Computed values

Formula	Space group	System	Theory	Remark	Result	measured
SnPtS4	P2/m	at 2 GPa	PET-OMat-S+D3(BJ) (machine-learned potential)	without LO-TO splitting	highest zone-center phonon frequency 343 cm-1	-
Hf3TiSe8	C2/m	-	PBE+D3(BJ)	-	formation energy -1.27 eV/atom	-
HfSnO4	Cmmm	+4.5% shear strain between [010] and [001]	PBEsol	-	energy relative to the unstrained cell 7.183 meV/atom; shear stress 4.150 GPa	-
LiMnF3	P2_13	-	r2SCAN	not the ground state; doubtful: it includes the strain energy of another functional's geometry	formation energy -3.00 eV/atom	-
InAl3C3	P-6m2	-	r2SCAN	doubtful: it includes the strain energy of another functional's geometry	formation energy 0.19 eV/atom	-
NiAs-type platinum monobismuthide	-	-	PBE	-	lowest optical phonon at the zone centre (negative if imaginary) 66.09 cm⁻¹	-
MgZn3O4	P3m1	-0.8% equibiaxial strain in (0001)	HSE06@PBE	-	calculated smallest direct gap 2.994 eV	MgZn3O4 (alloy, P63mc): band gap = 3.83 eV (film, optical absorption)
GaP (gallium phosphide)	-	in the unit cell of InP	PBE+D3(BJ)	without LO-TO splitting	highest zone-center phonon frequency 267 cm-1	unstrained GaP (zinc blende, F-43m): highest zone-centre phonon = 367 cm⁻¹ (Raman spectroscopy)
CaPtF6 (calcium hexafluoroplatinate)	R-3	-	PBE	-	density 4.442 g/cm³; mean distance to the nearest neighbour 2.001 Å; lattice constant c 14.72 Å; mean distance from the Ca site to its 6 nearest neighbours 2.281 Å	density = 4.86 g/cm³ (LiSbF6 type, powder), a = 5.24, c = 14.78 Å (diffraction)
HfWTi2O8	Imm2	-	r2SCAN	doubtful: the average over energy may be far from the value at the Fermi level itself, and can even change the other way	density of states within about 0.4 eV of the Fermi level 0.281 states/eV per atom; spin polarisation near the Fermi level 74.37 %	-
Al4Se3S	P3m1	-	r²SCAN+rVV10	-	lowest optical phonon at the zone centre (negative if imaginary) 21.46 cm⁻¹	-
WNi	P4/mmm	-	PBEsol	-	density of states within about 0.2 eV of the Fermi level 0.895 states/eV per atom; mean Fermi velocity 4.249 10⁵ m/s	-
InS (indium monosulfide)	Pnnm	+2.4% equibiaxial strain in (100)	MACE-MPA-0 (machine-learned potential)	doubtful: it relaxed to a cell whose proportions differ from the given one's by over 8%	energy relative to the unstrained cell 5.835 meV/atom; mean in-plane stress, positive in tension 1.651 GPa	-
CuO (cupric oxide)	P4_2/mmc	+1.5% [001] uniaxial strain	PBE	-	calculated band gap 0.00 eV	-
TiVO4	P2_1/c	-	TPSS	-	net magnetic moment 0.17 μB/atom	-
corundum-type indium oxide	-	+3% equibiaxial strain in (0001)	PBEsol	-	lattice constant a 5.684 Å; lattice constant c 14.10 Å; density 7.011 g/cm³; mean distance to the nearest neighbour 2.164 Å; shortest distance from O to its first shell of neighbours 2.164 Å; longest distance from O to its first shell of neighbours 2.285 Å	unstrained In2O3 (rhombohedral, R-3c): a = 5.478, c = 14.51 Å; unstrained In2O3 (α, corundum, R-3c): density = 7.3115 g/cm³
Ca2AuAs	Fm-3m	-	r2SCAN	-	calculated band gap 0.51 eV	-
Al4TeSeS2	P3m1	+3% strain along [11-20], no Poisson relaxation	PBE+D3(BJ)	-	mean distance to the nearest neighbour 2.444 Å; shortest distance from S to its first shell of neighbours 2.369 Å; longest distance from S to its first shell of neighbours 2.393 Å	-
Pd4SiGe3	P2_1/m	at 9 GPa	LDA	-	density of states within about 0.4 eV of the Fermi level 0.264 states/eV per atom	-
Li2PbSn	P4/mmm	-1.5% [110] uniaxial strain	vdW-DF-cx	doubtful	energy relative to the unstrained cell 0.670 meV/atom	-
HfSe2 (hafnium diselenide)	P4_2/nmc	-	SevenNet-l3i5 (machine-learned potential)	-	volume 23.9 Å³/atom	-
GaAs (gallium arsenide)	-	-	Tersoff (force field)	-	shear modulus (Hill average) 38.61 GPa; Young's modulus (Hill average) 98.58 GPa; energy relative to the wurtzite structure 0.00 meV/atom	shear modulus = 46.6 GPa, Young's modulus = 116 GPa
Mo2SSe2Te	Pm	-3% strain along [010], no Poisson relaxation	LDA	-	calculated smallest direct gap 0.902 eV	-
TiN (titanium nitride)	-	+0.5% [110] uniaxial strain	PBEsol	-	lowest optical phonon at the zone centre (negative if imaginary) 529.8 cm⁻¹	-
Pb2Se2VO8Cl	P21	at 6 GPa	PBEsol	-	volume 14.1 Å³/atom	Pb2Se2VO8Cl (P21) at ambient pressure: volume = 15.75 Å³/atom (293 K, diffraction)
Mn3AgN	P-4m2	+1% equibiaxial strain in (001)	PBEsol	-	strain normal to the (001) plane -0.566 %	-
Rb2MoO4 (rubidium molybdate)	Fd-3m	-	PBEsol	-	volume 19.3 Å³/atom	Rb2MoO4 (C2/m): volume = 20.24 Å³/atom (diffraction)
Ag3Ga3S2Se4	-	2D sheet, in the unit cell of In3Ga3S2Se4	PBEsol	-	mean distance to the nearest neighbour 2.395 Å; height between the outermost atoms 5.755 Å; mean distance from the Ag site to its 4 nearest neighbours 2.631 Å	-
GeHf2N4	P21/m	-	PBE	-	calculated band gap 1.39 eV	-
TaMoC2	R-3m	-	MACE-MPA-0 (machine-learned potential)	-	formation energy -0.25 eV/atom	-
InAl2B2N5	R3m	-	PET-OMat-S (machine-learned potential)	-	formation energy -0.59 eV/atom	-
IrCoGeSi	P2_1	-1% [001] uniaxial strain	PBEsol	-	volume 12.7 Å³/atom	-